HfAg$_2$ [P6/mmm, #191] / PBEsol / bulk modulus 131 GPa
Na2PtSe2 [Cmc21] / PBEsol (remark: without LO-TO splitting) / highest zone-center phonon 225 cm-1
ordered In$_{0.6}$Ga$_{0.2}$Al$_{0.2}$Sb [R3m, #160], shear strain of +4.5% between the [0001] and [1$\bar{1}$00] directions / r2SCAN / energy relative to the unstrained cell 4.587 meV/atom / shear stress 0.985 GPa
KInF$_2$Cl$_2$ [P4/mmm, #123] / HSE06 / computed band gap 4.77 eV
IrNi$_2$InB [P4/mmm, #123] / PET-OMat-S (machine-learned potential) / elastic constant C44 31.89 GPa / Poisson's ratio (Hill average) 0.358 / longitudinal speed of sound in a polycrystal 4.874 km/s / transverse speed of sound in a polycrystal 2.289 km/s / elastic Debye temperature 326.9 K
Ga$_7$P$_3$AsSb$_3$ [R3m, #160] / PET-MAD-S 1.6+D3(BJ) (machine-learned potential) (remark: without LO-TO splitting) / highest zone-center phonon 379 cm-1
LaRhGa [Amm2, #38] / PET-OMat-S (machine-learned potential) / bulk modulus 78 GPa
KNa2CuO2 [I4mm] / HSE06 / computed band gap 3.27 eV
ordered InP$_{0.5}$As$_{0.5}$ [P2$_1$/m, #11] / MS2 (remark: doubtful: it includes the strain energy of another functional's geometry) / formation energy -0.11 eV/atom
Nb3TiC2Sn2 [P3m1] / r2SCAN / resistivity at 300 K 21.3 μΩ cm
TaNb$_4$Mo [Cmmm, #65], uniaxial [100] strain of -1% / r2SCAN (remark: without LO-TO splitting) / highest zone-center phonon 235 cm-1
CdAsP [C2, #5] / PBEsol / formation energy -0.07 eV/atom
Na$_2$ZrF$_6$ [P$\bar{6}$2m, #189] / r2SCAN / volume 11.2 Å³/atom [experimental value: Na2ZrF6 (P21/c): volume 13.34 Å³/atom (diffraction)]
LaLu$_4$AgS$_8$ [R3m, #160] / r2SCAN / hole mass (harmonic mean over directions) 1.014 m_e
Ta$_5$Ti$_3$C$_4$ [Cm, #8] / MACE-MPA-0 (machine-learned potential) (remark: doubtful: the cell is unstable against strain in DFT) / bulk modulus 220 GPa
MgGeP$_2$ [I$\bar{4}$2d, #122] / PET-OMAD-S (machine-learned potential) / bulk modulus 67 GPa
Ca$_2$VN$_3$ [C2/c, #15] / LDA (remark: doubtful: it includes the strain energy of another functional's geometry) / formation energy -1.59 eV/atom
Hf$_2$As [I4/mmm, #139] / rMS-RPBEl / density of states within about 0.2 eV of the Fermi level 0.652 states/eV per atom / mean Fermi velocity 3.932 10⁵ m/s
MgHg$_2$Pb$_2$S$_5$ [Imm2, #44] / LDA+U / hole mass (harmonic mean over directions) 0.823 m_e
BiSb3Te6 [Cm] / r²SCAN+D3(BJ) / density 6.603 g/cm³ / mean distance to the nearest neighbour 3.026 Å / lattice constant a 21.35 Å / lattice constant b 4.287 Å / lattice constant c 7.414 Å / β of the conventional cell 96.66 °
MgHgZnSe$_3$ [P3m1, #156], (11$\bar{2}$0) plane strained biaxially by -2% / Hartree-Fock / computed smallest direct gap 7.030 eV
ScRh$_2$Pt [P4/mmm, #123] / HSE06 / formation energy -0.95 eV/atom
BaAlAu$_2$Ga [I$\bar{4}$m2, #119], keeping the BaMgAu$_2$Ga lattice / r2SCAN / mean distance to the nearest neighbour 2.796 Å / mean distance from the Al site to its 4 nearest neighbours 2.602 Å
Au$_3$AsTe$_4$ [I$\bar{4}$2m, #121] / r²SCAN+D4 / volume 30.3 Å³/atom
ordered Hf$_{0.5}$Zr$_{0.25}$Ti$_{0.25}$O$_2$ [Cmm2, #35] / LDA / computed band gap 2.50 eV
LiGePSe [R3m] / PBEsol (remark: without LO-TO splitting) / highest zone-center phonon 433 cm-1
Pt$_6$ZnGa [Cmmm, #65] / HSE06 (remark: doubtful: the cell and its end members may not have kept one structure) / energy of mixing from Pt3Zn and Pt3Ga in the I4/mmm structure -1.138 meV/atom
Sn2C3 [I-4m2] / HSE06 / computed band gap 0.77 eV
ordered In$_{0.4}$Ga$_{0.6}$P$_{0.8}$Sb$_{0.2}$ [R3m, #160], under biaxial strain of +1.6% in the (0001) plane, other dimensions fixed / r²SCAN+D3(BJ)-ATM / computed band gap 0.00 eV
RhBiSe [P2$_1$3, #198], pressurized to 10 GPa / r²SCAN+rVV10 / volume 19.5 Å³/atom
SrH2GeO2BrCl [Cm] / G0W0+BSE / binding energy of the lowest direct exciton 0.616 eV / energy of the lowest bright exciton 3.806 eV / refractive index at 589 nm with excitons 2.108
SnHgZn$_3$S$_3$Te$_2$ [Cm, #8] / PBEsol / formation energy -0.39 eV/atom